Computed values

chalcopyrite AgInS2 (I-42d) by BLYP -> volume 27.0 Å³/atom; vs experiment: volume = 24.16 Å³/atom (diffraction)
CsScSe$_{2}$O$_{6}$ (#62) by HSEsol -> volume 17.1 Å³/atom; vs experiment: volume = 17.12 Å³/atom (298 K, diffraction)